Computed values

Within SevenNet-l3i5 (machine-learned potential), SrMg2Pt (space group R3m) is found to have an average volume per atom of 27 Å³ per atom.
NbAl (space group P4/nmm) was studied in PET-MAD-S 1.6 (machine-learned potential), where its average volume per atom equals 17 Å³ per atom.
Ba2Nb2O7 (space group C2/m) was studied in AM05, where its average volume per atom equals 20 Å³ per atom.
Within MACE-MPA-0 (machine-learned potential), Ru2PtCuAl4 (space group C222) is found to have an average volume per atom of 14 Å³ per atom.
Within r²SCAN, ZnGe (space group Cmc21) is found to have an average volume per atom of 20 Å³ per atom.
MgZn2Se2Te (space group P3m1) was studied in PET-OMat-S (machine-learned potential), where its average volume per atom equals 27 Å³ per atom.
Within MS0, Ba2SnF6 (space group Immm) is found to have an average volume per atom of 19 Å³ per atom.
Within HSE, Ga2Al2N3P (space group P3m1) is found to have an average volume per atom of 13 Å³ per atom.
Within GGA-PBEsol, Sr2IrCoSi2 (space group P-4m2) is found to have an average volume per atom of 23 Å³ per atom.
Within GGA-PBEsol, Sr2IrNi2 (space group Immm) is found to have an average volume per atom of 20 Å³ per atom.
Ti2AlSn (space group I-4m2) was studied in HSE, where its average volume per atom equals 17 Å³ per atom.
gurimite (barium orthovanadate) (uniaxially strained by -0.75% along [1-100]) was studied in r²SCAN+D3(BJ)-ATM+SOC, where its average volume per atom equals 16 Å³ per atom. Experimentally, unstrained Ba3V2O8 (R-3m) has a volume of 15.79 Å³/atom (diffraction).